r2SCAN gives rocksalt ScP (external pressure of 8 GPa) an electron-phonon resistivity at 300 K of 10.9 μΩ cm. PBEsol gives cubic Sc₃BTl (Pm-3m, No. 221) a ρ of 5.839 g cm⁻³, a ⟨dNN⟩ of 2.509 Å, a unit cell dimension a of 4.635 Å and a mean bond length between the Tl site and its 12 nearest neighbours of 3.277 Å. Measurements on it find a = 4.52 Å (antiperovskite). PBEsol gives rhombohedral TiMoN (R3m, No. 160) a volume of 11.9 Å^3/atom. PBE0 predicts that orthorhombic PbGe₃O₈ (Immm, No. 71) has a calculated band gap of 2.88 eV. r2SCAN predicts that rhombohedral RbO₃I (R3m, No. 160) has a bulk modulus K of 27 GPa. PBE gives ferroelectric LiNbO₃ (R3c, No. 161) (external pressure of 4 GPa) a mh* (harmonic average over directions) of 1.910 m_e. LDA predicts that rhombohedral KO₃Br (R3m, No. 160) (+1.2% (0001) biaxial strain) has a mh* (harmonic average over directions) of 1.565 m_e, an energy relative to the unstrained structure of 0.835 meV/atom and an average of the two in-plane principal stresses (tension taken as positive) of 0.699 GPa. vdW-DF-C09 gives InTe (Fm-3m) a calculated band gap of 0.00 eV. Measurements on InTe (I4/mcm) find a band gap of 0.22 eV (polycrystal, optical absorption). PBEsol+D3 gives CdZnSe2 (P-4m2) a calculated Eg (direct) of 0.822 eV. Experimentally, CdZnSe2 (alloy, F-43m) has a band gap of 2.1 eV (experimental value quoted from Adachi's 2009 compilation). PBEsol predicts that rocksalt PbSe (Fm-3m, No. 225) has a volume of 28.4 Å^3/atom. Experimentally, it has a volume of 28.67 Å³/atom (298 K, diffraction). LDA gives chalcopyrite LiGaSe₂ a volume of 22.3 Å^3/atom. When LiGaSe2 (Pna21) is measured, the volume is 22.98 Å³/atom (diffraction). PBEsol predicts that Cd2HgS2Se (I-4m2) has a G_VRH of 16.17 GPa, an isotropic Young's modulus in the Voigt–Reuss–Hill (VRH) scheme of 44.38 GPa, an elastic constant C11 of 85.90 GPa, an elastic constant C12 of 36.39 GPa and an elastic constant C13 of 51.65 GPa. LDA gives δ-TiCu (P4/mmm) a near-Fermi-level density of states (DOS, window half-width ≈ 0.2 eV) of 1.132 states/eV per atom and an average electron speed at the Fermi level of 4.008 10⁵ m/s. PET-OMAD-S (machine-learned potential) gives tetragonal NiCuAl₂ (P4/mmm, No. 123) a G_VRH of 48.28 GPa, an isotropic Young's modulus in the Voigt–Reuss–Hill (VRH) scheme of 129.6 GPa, an elastic constant C11 of 158.5 GPa, an elastic constant C12 of 127.7 GPa, an elastic constant C13 of 125.5 GPa and an elastic constant C33 of 156.9 GPa. PBEsol gives hexagonal LaScO₃ (P-6m2, No. 187) a G_VRH of 37.24 GPa, an isotropic Young's modulus in the Voigt–Reuss–Hill (VRH) scheme of 101.0 GPa, an elastic constant C11 of 157.3 GPa, an elastic constant C12 of 104.1 GPa and an elastic constant C13 of 51.23 GPa. PBEsol predicts that cubic YRh₃Al (Pm-3m, No. 221) (remark: without LO-TO splitting) has a highest optical phonon frequency at Γ of 526 1/cm. PBEsol gives trigonal Li₂F (P-3m1, No. 164) a volume of 11.9 Å^3/atom. PBEsol gives AlB2-type ScB₂ (shear strain of +1.5% between the [11-20] and [0001] directions) an electron-phonon resistivity at 300 K of 7.9 μΩ cm. Measurements on unstrained ScB2 (P6/mmm) find a resistivity of 55 μΩ cm (293 K, approximate, read from a figure). LDA predicts that cubic W (Im-3m, No. 229) has a near-Fermi-level density of states (DOS, window half-width ≈ 0.4 eV) of 0.489 states/eV per atom. SevenNet-l3i5 (machine-learned potential) gives NbTiMo (I4mm) a lowest q = 0 optical phonon frequency ν_opt (minus sign if imaginary) of 145.1 1/cm. PBEsol gives rocksalt NaBr (external pressure of 4 GPa) a bulk modulus K of 40 GPa. Experimentally, NaBr (rocksalt, Fm-3m) at ambient pressure has a bulk modulus of 19.9 GPa (293 K). LDA predicts that cubic YAg₂Al (Fm-3m, No. 225) has a near-Fermi-level density of states (DOS, window half-width ≈ 0.2 eV) of 0.360 states/eV per atom and an average electron speed at the Fermi level of 6.721 10⁵ m/s. PET-OMAD-S (machine-learned potential) gives alpha-Zr (P6₃/mmc, No. 194) (external pressure of 4 GPa) a volume of 21.5 Å^3/atom. In experiments on Zr (P63/mmc) at ambient pressure, the volume is 23.28 Å³/atom (diffraction). r2SCAN predicts that cubic Mg₈SiGe₃ (Pm-3m, No. 221) has a mh* (harmonic average over directions) of 0.212 m_e and an E_mix (ref. Mg₂Si and Mg₂Ge, both Fm-3m) of -0.003 meV/atom.